rhombohedral ZnIn4P4S (R3m)
functional: DD-RSH-CAM with spin-orbit coupling
computed DD-RSH-CAM Eg(min. direct) − Eg(fundamental): 0.00 eV

triclinic AgSe6Br2 (P-1)
functional: HSE06
average volume per atom: 30 A^3/atom

monoclinic zirconium selenide (ZrSe3) (P2_1/m)
functional: rev-vdW-DF2
magnetic moment per atom: 0.0 μB per atom

YAs3S6 (R-3)
functional: DEVSIM, from AMSET on HSE06's bands
on-state current of the n-type transistor: 194 μA/μm

quartz-type BPO4
functional: r²SCAN
average volume per atom: 10 A^3/atom
expt.: volume = 9.48 Å³/atom (diffraction)

hexagonal Hf4SiN3 (P6_3/mmc), wavelength: 532, thickness: 10
functional: PBEsol
b* value: 1
CIELAB chroma: 1
solar absorptance αs (flat surface): 32 %
T_vis (daylight, 10 nm thick film): 21 %
width of the photon-energy range with indefinite permittivity: 0.00 eV
polarization contrast in reflectance at 532 nm: 10 points

tetragonal intermetallic Ti4ZnBi2 (I4/mcm)
functional: PBEsol
volumetric mass density: 8.38 g/cm3
energy above the convex hull of competing phases: 44 meV per atom
DOS(EF): 1.35 per eV per atom

kyawthuite (BiSbO4)
functional: r²SCAN
magnetic moment per atom: 0.0 μB per atom

β-TaON (P21/c)
functional: G₀W₀@r2SCAN (with r2SCAN's spin-orbit coupling added)
computed minimum direct band gap (G0W0+SOC): 3.21 eV
computed G0W0+SOC direct–fundamental gap difference: 0.17 eV

BaRu2Ge2 (Fddd)
functional: r2SCAN, intrinsic part, bands filled at 300 K
SHC for spin along the spin-current direction (r2SCAN): 109 ħ/e S/cm
spin Hall conductivity (r2SCAN): 106 ħ/e S/cm

monoclinic intermetallic Y4Mg3Ir2 (P2/m)
functional: Eliashberg theory (on r2SCAN's linear response, with PBEsol's spin-orbit correction)
λep⟨(ħω)²⟩ in r²SCAN, including any correction for spin–orbit coupling: 91 meV²
logarithmic average phonon frequency ω_log in r2SCAN, including any spin-orbit correction: 10.9 meV

monoclinic zirconium tin oxide (Zr3SnO8) (P2), start: r²SCAN, carriers: holes
functional: G₀W₀@r2SCAN, with spin-orbit coupling where it matters, at 300 K
G0W0 hole density-of-states effective mass: 6.25 m₀

rhombohedral Mg2NCl (R-3m)
functional: r²SCAN
magnetic moment per atom: 0.0 μB per atom

monoclinic lithium tin selenide (Li2SnSe3) (Cc)
functional: r2SCAN with independent particles and HSE06's gap, where absorption reaches 1 per μm
photon energy at which the absorption coefficient reaches 1 μm⁻¹: 2.42 eV

K2MgGeTe4 (I-42m)
functional: r2SCAN+rVV10 with independent particles and G0W0's gap, at long wavelengths
independent-particle birefringence Δn in the long-wavelength limit: 0.200
n(0) (IPA): 2.45

cubic Hf3ZrBN3 (Pm-3m)
functional: r2SCAN, for the best-conducting or the mean polarisation
remark: above a zero of ε1 at 2.66 eV that is too damped to count
lowest plasmon energy for the electric field along the most conductive direction or averaged over directions: 14.86 eV

t-LaVO4
functional: r²SCAN
magnetic moment per atom: 0.0 μB per atom

cubic scandium niobium oxide (Sc3NbO) (Pm-3m), (210) surface plane
functional: r²SCAN
specific surface energy: 1.4 J m-2

Sc3P2S (Immm)
functional: r²SCAN
intrinsic resistivity at 300 K: 14 micro-ohm cm

tetragonal cadmium manganese aluminum selenide (CdMnAl4Se8) (P-4)
functional: r2SCAN+rVV10
cutoff MFP giving half of the total lattice thermal conductivity at 300 K by the BTE with the r2SCAN meta-GGA: 106.5 nm
fractional four-phonon contribution to the inverse lifetime of heat-carrying phonons at 300 K from Boltzmann transport theory at the r2SCAN level: 10.0 %

cubic magnesium scandium oxide (MgSc2O4) (Fd-3m)
functional: r²SCAN
volumetric mass density: 3.55 g/cm3
energy above the convex hull of competing phases: 47 meV per atom
energy of cohesion: 6.57 eV atom⁻¹

monoclinic intermetallic Y2IrGa (P2_1/m)
functional: r²SCAN
logarithmic average phonon frequency ω_log in r2SCAN: 9.7 meV
London magnetic penetration depth of the defect-free crystal from r2SCAN: 80 nm
clean-limit coherence length (r2SCAN): 103 nm
relative width of the superconducting gap distribution on the Fermi surface (r2SCAN functional): 44 %
electron–phonon coupling constant times mean square phonon energy in r2SCAN: 109 meV²

monoclinic magnesium vanadium iodide (Mg2VI6) (C2/m)
functional: r2SCAN+U+rVV10
average volume per atom: 34 A^3/atom

GeO2 (I-42d), (310) surface
functional: r²SCAN
specific surface energy: 1.0 J m-2

L12 TiAl3 (Pm-3m)
functional: r2SCAN with the coupling to phonons
electronic heat capacity coefficient calculated with r2SCAN, after any correction for spin-orbit interaction: 6.54 mJ/(mol K²)

Zr3TiN4 (R-3m)
functional: r²SCAN
enthalpy of formation: -1.9 eV atom⁻¹

rhombohedral Sc2CI2 (R-3m)
functional: HSE06+D3
average volume per atom: 22 A^3/atom

monoclinic gallium molybdenum oxide (GaMoO3) (C2/c)
functional: r2SCAN+U
Λ50 (r2SCAN+U phonon BTE, 300 K): 106.4 nm
four-phonon contribution to the total scattering rate of heat-carrying phonons at 300 K (BTE, r2SCAN+U): 9.6 %
Δκ_lat/κ_lat on full isotopic enrichment of every element (r2SCAN+U, 300 K): 1.59 %

trigonal SrZrTeO6 (P312)
functional: r²SCAN
computed bandgap energy: 3.4 eV

rhombohedral yttrium chromium oxide (Y3CrO6) (R-3)
functional: r²SCAN
bulk modulus B0: 161 GPa

rhombohedral Sb4Te3S3 (R3m)
functional: HSE06+D3
remark: without spin-orbit coupling
computed bandgap energy: 0.3 eV

rhombohedral Sc2CO (R-3m)
functional: r2SCAN+rVV10
G: 131 GPa
tensile modulus: 315 GPa